First-principles data

Pb₃SSe₂ (Immm), (001) facet, 19.2 Å thick film; revTPSS; VBM depth below vacuum 4.49 eV
SnHfCaBaO₆ (I4̄); GGA-PBE (remark: doubtful: the cell and its end members may not have kept one structure); mixing energy relative to BaCaHf₂O₆ and BaCaSn₂O₆ in the I4̄2m structure -11.63 meV atom⁻¹
Mn2O3 (Ia-3), neutral Mn vacancy (site 1 of 2), 40-atom cell; BLYP; cell spin magnetic moment 57 Bohr magnetons; max. atomic spin moment ms 3.673 Bohr magnetons
alpha-quartz SiO2 (P3121), (0001) surface, 9.1 Å film; GGA-PBE; calculated lowest direct bandgap 3.665 eV; vs lab value: bulk SiO2 (P42/mnm): optical gap = 8.75 eV (single crystal, 290 K, optical absorption threshold)
GaAl₅As₆ (gallium aluminum arsenide) (P3m1), neutral point defect V(As) (site 1 of 6), 36-site supercell, all Δμ = 0 relative to the elemental phases; GGA-PBEsol; ΔEf 3.77 eV
TaInSrBaO₆ (I4/mmm); MACE-MPA-0 (machine-learned potential); bulk modulus K 142 GPa
orthorhombic Ca₂Si, point defect Na(Ca) (4-fold site), 1 of 16 replaced; revPBE (remark: doubtful: it includes the strain energy of another functional's geometry); substitutional energy 1.13 eV
HfZrO4 (P21/m), (010) surface, 5.4 Å film; LDA; VBM depth below vacuum 5.89 eV
intermetallic Ru₃RhCo₂Al₆ (P2/m); GGA-PBEsol; a-axis lattice constant 6.553 Å; unit-cell parameter b 2.930 Å; lattice parameter c 8.290 Å; crystallographic density Dx 7.542 g/cc; average nearest-neighbour interatomic distance 2.512 Å; β (conventional cell) 108.4 deg
Ti₃HfCN (Amm2), neutral point defect V(Ti) (next to 1 C and 2 N), 24-site supercell, all Δμ = 0 relative to the elemental phases; PET-OMAD-S (machine-learned potential); ΔEf 3.89 eV
intermetallic TaNb₃ (Fm3̄m), (110) facet, 6.9 Å thick film; GGA-PBEsol; work function Φ 4.76 eV
Ba₂AgSb (barium silver antimonide) (Fm3̄m), (110) facet, 8.9 Å thick film; HSE06@PBE (remark: doubtful: the step to a band edge, which was taken from another method's bands, may not hold here); electron affinity 2.56 eV
LiAgGa₂Te₄ (lithium silver gallium telluride) (I4̄); PBE+D3; highest zone-center phonon frequency of the computed cell 334.7 cm⁻¹
Cs₆O₂ICl (P6̄m2); HSE06@PBE; calculated energy band gap 3.05 eV
WP₂ (tungsten phosphide) (Cmc2₁), (010) facet, 11.1 Å thick film; GGA-PBE; work function Φ 5.05 eV
ZrTiS₄ (zirconium titanium sulfide) (P2₁/m); GGA-PBE (remark: doubtful: it includes the strain energy of another functional's geometry); heat of formation -1.34 eV atom⁻¹
MgCdZn₂S₄ (magnesium cadmium zinc sulfide) (P3m1), (112̄0) facet, 7.8 Å thick film; GGA-PBEsol; average nearest-neighbour interatomic distance 2.316 Å; slab thickness between the outermost nuclei 6.521 Å; shortest interatomic distance 2.240 Å
intermetallic V₂MnFe (P4/mmm), (110) facet, 8.0 Å thick film; BLYP; work function Φ 3.93 eV
SrLi4CTe (R3m), (11-20) surface, 4.3 Å film; GGA-PBEsol (remark: doubtful: the cells may differ in a second way, such as a distortion that only some of them made, so their differences needn't come from the stated change); calculated energy band gap 0.44 eV
PbSnTe₂ (lead tin telluride) (R3̄m); CHGNet 0.3.0 (machine-learned potential); atomic volume 34.1 A^3/atom
Ga₅PAs₄ (Cm), point defect Hg(Ga) (site 3 of 5), 1 of 15 replaced; GGA-PBE (remark: doubtful: it includes the strain energy of another functional's geometry); substitutional energy 1.61 eV
Zn₄TeSe₃ (P4̄3m); PET-MAD-S 1.6 (machine-learned potential); Voigt–Reuss–Hill shear modulus 28.13 GPa; VRH-averaged elastic modulus E 72.29 GPa; highest zone-center phonon frequency of the computed cell 202.8 cm⁻¹; mixing energy relative to ZnTe and ZnSe in the F4̄3m structure 17.43 meV atom⁻¹
Ga₃P₂As (P3m1), (112̄0) facet, 5.8 Å thick film; HSE06@PBE; electron affinity 4.78 eV
PbSiC2 (P3m1); GGA-PBE; a-axis lattice constant 3.416 Å; lattice parameter c 11.38 Å; crystallographic density Dx 7.486 g/cc; average nearest-neighbour interatomic distance 2.016 Å; shortest interatomic distance 1.860 Å
Cd₄SSe₃ (P3m1); PBE+D3(BJ); calculated widest gap in the density of states around EF 0.643 eV; calculated energy gap between occupied and unoccupied states 0.643 eV
intermetallic Ni₂InSn (Fm3̄m), (110) facet, 9.0 Å thick film; vdW-DF-C09; DOS near EF (about ±0.2 eV) 0.568 states/eV per atom
intermetallic W₂Mo (I4/mmm), point defect Fe(W), 1 of 18 replaced; GGA-PBEsol; a-axis lattice constant 3.132 Å; lattice parameter c 9.403 Å; average of the 8 shortest interatomic distances from the doping site 2.697 Å; per-atom volume change ΔV/V0 -1.111 %
Nb4CoSi (P4/mcc), (101) surface, 7.7 Å film; r²SCAN (remark: doubtful: it includes the strain energy of another functional's geometry); surface energy γ 2.55 J/m^2
HfZrSi₂ (hafnium zirconium silicide) (Pmc2₁), (010) facet, 5.3 Å thick film; GGA-PBE; DOS near EF (about ±0.2 eV) 1.051 states/eV per atom
HgZnSeTe (R3m); GGA-PBEsol; heat of formation -0.30 eV atom⁻¹
intermetallic Al₂Cu (P3̄m1), point defect B(Al), 1 of 18 replaced; GGA-PBE; a-axis lattice constant 2.870 Å; lattice parameter c 6.146 Å; average of the 12 shortest interatomic distances from the doping site 2.764 Å; per-atom volume change ΔV/V0 -1.854 %
ZrTi₂N₃ (zirconium titanium nitride) (Immm); LDA; DOS near EF (about ±0.2 eV) 0.418 states/eV per atom